DFT results

HfWS₂Se₂ (P3m1), v_Se (q = 0) (next to 3 W), 24-atom supercell
functional: r²SCAN+rVV10
density of states within about 0.4 eV of the Fermi level: 0.238 states/eV per atom

Ac₄O₄BrCl₃ (I4mm)
functional: DFT (r2SCAN)
density: 7.264 g/cm³
mean distance to the nearest neighbour: 2.755 Å
lattice constant a: 6.041 Å
lattice constant c: 14.51 Å
mean distance from Cl to its 13 nearest neighbours: 3.430 Å
mean distance from Br to its 13 nearest neighbours: 3.446 Å

BiSi₂NbO₈ (I-4m2), (100)-oriented surface, 6.9 Å slab
functional: DFT (PBE)
ionization potential: 6.65 eV

titanium ruthenium oxide (TiRuO₄) (Cmmm), (010)-oriented surface, 13.3 Å slab
functional: revPBE
density of states within about 0.2 eV of the Fermi level: 0.529 states/eV per atom
spin polarisation near the Fermi level: -20.81 %
largest spin moment on one atom: 1.196 μB

niobium phosphide (NbP) (I4₁md), (110)-oriented surface, 5.9 Å slab
functional: PW91
remark: doubtful: it includes the strain energy of another functional's geometry
surface energy: 2.15 J/m²

Zn3F2Br4 (I4/mmm)
functional: DFT (PBEsol)
shear modulus (Hill average): 15.21 GPa
Young's modulus (Hill average): 40.34 GPa
elastic constant C11: 57.73 GPa
elastic constant C12: 26.41 GPa
elastic constant C13: 17.96 GPa
elastic constant C33: 118.4 GPa

Pb2ZrTiO6 (Pm), P substituting for O (next to 1 Zr), 1 in 18
functional: DFT (PBE)
substitution energy: 5.11 eV

hafnium silicide (Hf₂Si) (I4/mcm), Hᵢ (q = 0), 24-atom supercell
functional: DFT-LDA
density of states within about 0.4 eV of the Fermi level: 0.404 states/eV per atom

Hf4ZrC5 (C2/m), (100) surface, 9.4 Å film
functional: DFT (r2SCAN)
density of states within about 0.2 eV of the Fermi level: 0.497 states/eV per atom

indium gallium antimonide (InGa₂Sb₃) (Cm), (010)-oriented surface, 13.5 Å slab
functional: DFT (PBEsol)
remark: doubtful: it includes the strain energy of another functional's geometry
surface energy: 0.55 J/m²

yttrium vanadium silicide (YVSi₂) (Pmc2₁), (010)-oriented surface, 5.4 Å slab
functional: DFT (PBE)
density of states within about 0.2 eV of the Fermi level: 1.330 states/eV per atom

calcium magnesium silicide (CaMgSi), thin film exposing the (010) face, ~9 Å thick
functional: DFT (PBEsol)
lattice constant a: 7.391 Å
lattice constant b: 8.226 Å
mean distance to the nearest neighbour: 2.760 Å
height between the outermost atoms: 6.748 Å

rock-salt RbCl, (001)-oriented surface, 16.4 Å slab
functional: DFT-LDA
electron affinity: 1.70 eV
lab value: RbCl (Fm-3m): electron affinity 0.5 eV (film, photoelectric yield with synchrotron radiation)

antifluorite Li2Te (Fm-3m)
functional: DFT (PBEsol)
volume: 22.3 Å³ per atom
lab value: volume 22.93 Å³/atom (diffraction)

theta-TaN (P-6m2), (11-20) surface, 4.4 Å film
functional: DFT (PBEsol)
work function: 4.21 eV
lab value: TaN (phase not stated): work function 4.3 eV (film, approximate, gate metal)

As₂Sb₂SeTe₅ (Cm), Asᵢ (q = 0), 30-atom host supercell, chemical potentials taken from the elemental phases
functional: DFT-LDA
formation energy: 1.71 eV

Bi₄Sb₂Te₉ (C2/m)
functional: MACE-MPA-0+D3(BJ) (machine-learned potential)
bulk modulus: 39 GPa

SnGe₂SeTe₂ (P3m1), (11-20)-oriented surface, 8.4 Å slab
functional: HSE06@PBE
ionization potential: 5.05 eV

MgAl2N2 (R-3m), (11-20) surface, 9.1 Å film
functional: DFT (PBE)
ionization potential: 4.00 eV

AlPS₃, 2D sheet
functional: DFT (PBEsol)
mean distance to the nearest neighbour: 2.241 Å
height between the outermost atoms: 2.891 Å
lattice constant a: 6.045 Å
mean distance from Al to its 6 nearest neighbours: 2.419 Å

hafnium sulfide (HfS₂), 2D sheet
functional: DFT (PBEsol)
ionization potential: 6.43 eV

SnBiSbTe₄ (R3m), 2D sheet, number of layers: 2
functional: rev-vdW-DF2
remark: doubtful
electron affinity: 4.53 eV

2H-WSSe
functional: PET-OMAD-S+D3(BJ) (machine-learned potential)
volume: 17.6 Å³ per atom

half-Heusler YAuSn
functional: DFT (PBE)
remark: doubtful: the gap is so narrow that the bands may be crossed or inverted
theoretical smallest direct gap: 0.986 eV